At the r2SCAN+U level, Li7Mn3O3F7 (space group P4/mmm) shows a heat of formation of -2.78 eV atom⁻¹.
According to DFT (r2SCAN), LiMn₂Ge (space group Cmcm, No. 63) has a current spin polarization P (maximized over direction) of 78 %, a max. AM spin splitting of 1.32 eV, an average AM spin splitting of 0.416 eV and an E(lowest non-altermagnetic order) − E(lowest altermagnetic order) of 118.7 meV per magnetic atom.
According to DFT (r2SCAN), SbCl₃ (space group I4̄3m, No. 217) has a density ρ of 1.94 g cm⁻³, a decomposition energy ΔEd (compound minus competing phases) of 54 meV/atom and a cohesive energy of 2.60 eV atom⁻¹. Experiment gives SbCl3 (Pnma) a cohesive energy of 2.61 eV per atom (heats of formation). Experiment gives SbCl3 (orthorhombic, Pnma) a density of 3.14 g/cm³ (298 K).
According to hybrid DFT (HSE06), RbHgAsO₄ (space group I4̄, No. 82) has a total magnetic moment per atom of 0.00 Bohr magnetons per atom.
At the hybrid DFT (HSE06) level, K₂Hg₂PtCl₈ (space group C2/m, No. 12) shows a calculated Eg (direct) of 3.35 eV.
At the DFT (r2SCAN) level, TiCrP (space group Pnma, No. 62) shows a mean atomic volume of 13.3 A^3/atom. As measured, TiCrP (P-62m) has a volume of 12.96 Å³/atom (diffraction).
According to r2SCAN+U, Ca₂MnO₃ (space group C2/c, No. 15) has a mean atomic volume of 12.8 A^3/atom.
According to hybrid DFT (HSE06), Sm₄MnFe₃O₁₂ (space group P2₁/c, No. 14) (remark: 4f levels left out) has a calculated E_gap of 2.28 eV.
According to hybrid DFT (HSE06), Na₃Zr₂Sn₂N₅ (space group R3m, No. 160) has a calculated Eg (direct) of 1.90 eV.
According to hybrid DFT (HSE06), Ba₄TiPo₃O₁₂ (space group R3, No. 146) has a calculated E_gap of 2.59 eV.
At the DFT (r2SCAN) level, TaWSb₂ (space group P4̄m2, No. 115) (spin polarization neglected) shows a mean atomic volume of 29.1 A^3/atom.
According to DFT (r2SCAN), LaCoGeH (space group P4/nmm, No. 129) has a heat of formation of -0.63 eV atom⁻¹.